BiCsS2 (space group R-3m) | hybrid DFT (HSE06) | a-axis length 4.182 Å | unit cell dimension c 24.20 Å | crystal density 5.519 g cm⁻³ | mean nearest-neighbor separation 3.012 Å
In2AlGaP3As (space group Cm), -0.5% biaxial strain in the (010) plane | DFT (PBEsol) | atomic volume 23.2 Å³/atom
MgPb2S2SnTe2 (space group P2/m) | r2SCAN+rVV10 (remark: doubtful: the cell and its end members may not have kept one structure) | enthalpy of mixing ΔH_mix from the P2/m end members MgPb2SnTe4 and MgPb2SnS4 90.83 meV atom⁻¹
NPdZr2 (space group P63/mmc) | DFT (r2SCAN) | E_f -1.17 eV atom⁻¹
Au2BaCa (space group P4/mmm) | DFT (PBEsol) (remark: without LO-TO splitting) | maximum zone-center phonon frequency (no LO-TO splitting) 180 cm-1
AlN (space group R3m), at 5 GPa | DFT (r2SCAN) | minimum optical phonon frequency ω_min at the Γ point (imaginary modes negative) 144.9 cm-1 | lattice thermal conductivity at 300 K, averaged over x, y and z 259.5 W m⁻¹ K⁻¹ | lattice thermal conductivity κ⊥ (normal to c) at 300 K 285.9 W m⁻¹ K⁻¹ | average κL at 300 K (isotopically pure) 259.9 W m⁻¹ K⁻¹; vs lab value: AlN (P63mc) at ambient pressure: thermal conductivity = 285 W/(m K) (295 K), thermal conductivity = 170 W/(m K) (packaging material)
Zn3PbTe4 (space group P-43m) | DFT (PBEsol) | atomic volume 32.1 Å³/atom
Mg6CuAg (space group I4/mmm) | BLYP | mean density of states in a window of roughly ±0.2 eV centred on EF 0.337 states/eV per atom